Simulation summary

## HfNbIn [I4mm, no. 107]
PBEsol results
softest optical mode frequency at q = 0 (negative if unstable): 139.9 cm^-1

## ordered In₀.₇₅Al₀.₂₅As₀.₅Sb₀.₅ [P3m1, no. 156], under 4 GPa
PBEsol results
softest optical mode frequency at q = 0 (negative if unstable): 16.04 cm^-1

## CZTSe (Cu₂ZnSnSe₄) [I4̄2m, no. 121]
PBEsol results
softest optical mode frequency at q = 0 (negative if unstable): 56.10 cm^-1

## K₂TaBiO₆ [Fm3̄m, no. 225]
r2SCAN results
softest optical mode frequency at q = 0 (negative if unstable): 92.98 cm^-1

## K₂HgSiS₄ [I4̄2m, no. 121]
r2SCAN results
softest optical mode frequency at q = 0 (negative if unstable): 34.79 cm^-1

## In7PAs4Sb2 [R3m]
PBEsol results
softest optical mode frequency at q = 0 (negative if unstable): 21.48 cm^-1
mean phonon thermal conductivity κph at a temperature of 300 K: 8.356 W/m·K
phonon thermal conductivity κph in the plane normal to c at 300 K: 9.020 W/m·K
mean κ_lat of the monoisotopic crystal at T = 300 K: 8.379 W/m·K

## HfPtPdAg [I4̄m2, no. 119]
PET-OMAD-S (machine-learned potential) results
softest optical mode frequency at q = 0 (negative if unstable): 111.0 cm^-1

## Ti₃Mg₂ [R3̄m, no. 166]
r2SCAN results
softest optical mode frequency at q = 0 (negative if unstable): 162.5 cm^-1

## Hf₂TlN [P6₃/mmc, no. 194]
r2SCAN results
softest optical mode frequency at q = 0 (negative if unstable): 41.54 cm^-1

## Ta4Nb2C3 [P3m1]
PBEsol results
softest optical mode frequency at q = 0 (negative if unstable): 59.83 cm^-1
ab-plane electron-phonon resistivity at 300 K: 19.94 micro-ohm cm
phonon contribution to the c-axis resistivity at 300 K: 17.49 micro-ohm cm
λe-ph: 0.181
mean free path le of conduction electrons at 300 K: 15.56 nm

## Al5P2As3 [I-4m2]
PET-OMat-S (machine-learned potential) results
softest optical mode frequency at q = 0 (negative if unstable): 75.28 cm^-1
mean phonon thermal conductivity κph at a temperature of 300 K: 38.58 W/m·K
phonon thermal conductivity κph in the plane normal to c at 300 K: 46.28 W/m·K
mean κ_lat of the monoisotopic crystal at T = 300 K: 38.58 W/m·K

## MgLi₂SnTe₄ [I4̄, no. 82], under 2 GPa
PBEsol results
softest optical mode frequency at q = 0 (negative if unstable): 25.79 cm^-1

## Ru₃Ir₂Ag [P3m1, no. 156]
PBEsol results
softest optical mode frequency at q = 0 (negative if unstable): 57.75 cm^-1
ab-plane electron-phonon resistivity at 300 K: 10.95 micro-ohm cm
phonon contribution to the c-axis resistivity at 300 K: 27.48 micro-ohm cm
λe-ph: 0.563
mean free path le of conduction electrons at 300 K: 4.842 nm

## Cd₃SnTe₄ [I4̄2m, no. 121]
r2SCAN results
softest optical mode frequency at q = 0 (negative if unstable): 26.01 cm^-1
⟨ε∞⟩: 8.368
n∞ (orientational average): 2.893

## K₄AuBr₂Cl [P2/m, no. 10]
PET-OMAD-S (machine-learned potential) results
softest optical mode frequency at q = 0 (negative if unstable): 32.62 cm^-1

## LaBiRuAlO₆ [R3, no. 146], under 3 GPa
r2SCAN results
softest optical mode frequency at q = 0 (negative if unstable): -873.9 cm^-1

## Ag₂HgSnS₄ [I4̄2m, no. 121], uniaxially strained by -0.5% along [001]
PBEsol results
softest optical mode frequency at q = 0 (negative if unstable): 26.72 cm^-1

## IrCu₈ [I4/mmm, no. 139], uniaxially strained by +1.5% along [110]
r2SCAN results
softest optical mode frequency at q = 0 (negative if unstable): 123.0 cm^-1

## BeCdSn₂As₄ [I4̄, no. 82]
LDA results
softest optical mode frequency at q = 0 (negative if unstable): 58.64 cm^-1

## La4Pt4Bi3Sb [Imm2]
MACE-MPA-0 (machine-learned potential) results
softest optical mode frequency at q = 0 (negative if unstable): -41.46 cm^-1

## lithia (Li₂O) [Fm3̄m, no. 225]
r2SCAN results
softest optical mode frequency at q = 0 (negative if unstable): 459.7 cm^-1
⟨ε∞⟩: 2.736
n∞ (orientational average): 1.654
Δn (ne − no): 0.000
observed: electronic permittivity = 2.68 (infrared reflectivity), refractive index = 1.644 (at 589 nm, handbook value)

## Y2AlInO6 [Cm], -3% biaxial strain in the (100) plane
r2SCAN results
softest optical mode frequency at q = 0 (negative if unstable): 89.53 cm^-1

## ordered In₀.₅Ga₀.₅As₀.₇₅Sb₀.₂₅ [P3m1, no. 156], under 2 GPa
GAM results
softest optical mode frequency at q = 0 (negative if unstable): 30.52 cm^-1

## ringwoodite (magnesium orthosilicate), +3% equibiaxial strain in (110), other strain components zero
r2SCAN+D4 results
softest optical mode frequency at q = 0 (negative if unstable): 179.8 cm^-1
⟨ε∞⟩: 2.929
n∞ (orientational average): 1.711
observed: unstrained Mg2SiO4 (forsterite): refractive index = 1.67 (at 589 nm, single value for birefringent crystal)